Simulation summary

- calcite-type FeBO3: HSEsol (remark: in its own antiferromagnetic order) total magnetic moment per atom 0.00 μ_B/atom
- CdCl2-type NiI2 [R-3m]: LDA (remark: in its own antiferromagnetic order) total magnetic moment per atom 0.00 μ_B/atom
- rhombohedral BiFeO3 [R3c]: RPBE (remark: in its own antiferromagnetic order) total magnetic moment per atom 0.00 μ_B/atom; vs experiment: BiFeO3 (perovskite): saturation moment per atom 0.01 μB (in a saturating field, 5 K, weak ferromagnetism of canted antiferromagnet, epitaxial film, SQUID magnetometry)
- Na7Co2O6 [C2/c]: LDA (remark: in its own antiferromagnetic order) total magnetic moment per atom 0.00 μ_B/atom
- MnP-type CoP: PBE+U total magnetic moment per atom 0.17 μ_B/atom
- Sc3CrO6 [R-3]: BLYP (remark: in its own antiferromagnetic order) total magnetic moment per atom 0.00 μ_B/atom
- Sr3Cr2O8 [R-3m]: B3LYP total magnetic moment per atom 0.15 μ_B/atom; vs experiment: Sr3Cr2O8 (monoclinic, orbitally ordered, C2/c): saturation moment per atom 0.1515 μB (single crystal, in a saturating field, 1.5 K, pulsed high-field magnetisation)
- C15 ScNi2: r2SCAN0 total magnetic moment per atom 0.02 μ_B/atom
- PdCrO2 delafossite: vdW-DF3-opt2 (remark: in its own antiferromagnetic order) total magnetic moment per atom 0.00 μ_B/atom
- Ba2NiWO6 [Fm-3m]: optB88-vdW (remark: in its own antiferromagnetic order) total magnetic moment per atom 0.00 μ_B/atom
- Cu3Au-type ScPt3: revPBE+D3 total magnetic moment per atom 0.00 μ_B/atom
- BaDy2CuO5 [Pnma]: PBE+D3 (remark: in its own antiferromagnetic order; 4f moments left out) total magnetic moment per atom 0.00 μ_B/atom
- Ti2AlC MAX phase [P63/mmc]: LDA total magnetic moment per atom 0.00 μ_B/atom
- Fe4O5 [Cmcm]: revPBE+D3 (remark: D3 may have made this false; in its own antiferromagnetic order) total magnetic moment per atom 0.00 μ_B/atom
- L12 FePd3 [Pm-3m]: optB86b-vdW total magnetic moment per atom 1.07 μ_B/atom; vs experiment: saturation moment per atom 1.1 μB (Cu3Au type, atomically ordered, low temperature)
- fcc Ir [Fm-3m]: SCAN total magnetic moment per atom 0.00 μ_B/atom
- monoclinic BiMnO3 [C2/c]: rev-vdW-DF2 total magnetic moment per atom 0.80 μ_B/atom; vs experiment: saturation moment per atom 0.72 μB (monoclinic perovskite)
- hexagonal MnPtGa: optB88-vdW (remark: in its own antiferromagnetic order) total magnetic moment per atom 0.00 μ_B/atom; vs experiment: saturation moment per atom 1.1 μB (single crystal, 2 K, SQUID-VSM magnetometry)
- IrSi3 [P63mc]: RPBE total magnetic moment per atom 0.00 μ_B/atom
- Cr2SiO4 [Fddd]: LAK (remark: in its own antiferromagnetic order) total magnetic moment per atom 0.00 μ_B/atom
- D019 Mn3Ge: r2SCAN0 total magnetic moment per atom 1.07 μ_B/atom; vs experiment: Mn3Ge (D0_22, I4/mmm): saturation moment per atom 0.23 μB (298 K, composition Mn3.4Ge)
- alpha-CoI2 [P-3m1]: vdW-DF-cx total magnetic moment per atom 0.33 μ_B/atom
- La3Ni [Pnma]: r²SCAN total magnetic moment per atom 0.11 μ_B/atom
- spinel FeV2O4: r2SCAN+D4 (remark: in its own antiferromagnetic order) total magnetic moment per atom 0.00 μ_B/atom; vs experiment: saturation moment per atom 0.279 μB (spinel, 4.2 K)